Calculated properties

rhombohedral Ge₃Si₇ [No. 160], at 3 GPa | GFN1-xTB (tight binding) | calculated direct band gap 0.936 eV
Ba2ZrTaO6 [P4/mmm] | PBE | enthalpy of formation -3.10 eV/atom
monoclinic MgGeZn₂O₄ [No. 8], same cell size and shape as MgCdZn₂O₄ | PBEsol | calculated direct band gap 1.677 eV
rhombohedral ZrTi₂Hf₂N₅ [No. 160] | PET-MAD-S 1.6 (machine-learned potential) | C44 180.1 GPa | polycrystalline Poisson's ratio ν (Hill average) 0.250 | v_L (polycrystal) 6.694 km s⁻¹ | transverse wave speed c_T in a polycrystalline solid 3.863 km s⁻¹ | Debye temperature from elastic constants 575.7 K
tetragonal GeSiO₄ [No. 82], +2.25% equibiaxial strain in (001) | rigid-ion Morse (force field) (remark: doubtful) | volume 19.1 Å^3/atom
monoclinic W₃VSi₈ [No. 10] | r2SCAN | volume 13.2 Å^3/atom
orthorhombic Cd₂SeTe [No. 31] | HSE06@PBE | calculated bandgap energy 1.03 eV
rock-salt YbSe [Fm-3m], +2% biaxial strain in the (001) plane | PBEsol (remark: doubtful) | volume 25.2 Å^3/atom; vs observed: unstrained YbSe (Fm-3m): volume 22.67 Å³/atom (diffraction)
trigonal Ta₂Mo₄CN₅ [No. 156], -1% equibiaxial strain in (0001) | PBE | electronic DOS in a window of about ±0.4 eV centered on the Fermi energy 0.384 states/eV per atom | strain energy E_s 4.514 meV atom⁻¹ | ⟨σ_∥⟩ (tension positive) -6.772 GPa
ZrWS₂Se₂, sheet | PBE | average distance from each atom to its closest neighbor 2.510 angstrom | thickness t measured between outermost atomic centres 3.343 angstrom | a-axis length 3.486 angstrom | cell length b 6.050 angstrom | W-site bond length averaged over the 6 nearest neighbours 2.521 angstrom
orthorhombic WZrGe₂Si₂ [No. 38] | PET-OMAD-S (machine-learned potential) (remark: without LO-TO splitting) | top zone-centre optical mode 315 1/cm
rhombohedral ScYAg₆ [No. 166] | SevenNet-l3i5 (machine-learned potential) | softest optical mode frequency at q = 0 (negative if unstable) 30.25 1/cm
monoclinic WV₃O₈ [No. 12] | AM05+U | magnetization M 0.42 μB per atom
rhombohedral Zr₂CSi [No. 166] | PBEsol | volume 15.8 Å^3/atom
cubic AsCu₃ [No. 221] | PBE | enthalpy of formation 0.04 eV/atom; vs observed: AsCu3 (phase not stated): formation enthalpy -2.8 kcal/mol, or -0.0304 eV/atom (298 K)
monoclinic Mg₂Zn₃O₅ [No. 8], under uniaxial strain of +1.5% in the [100] direction, other dimensions fixed | HSE06@PBE | calculated direct band gap 3.409 eV; vs observed: Zn0.6Mg0.4O (alloy, wurtzite, P63mc): optical gap 4.35 eV (film, 298 K, approximate, excitonic absorption edge, barrier layers, optical transmittance)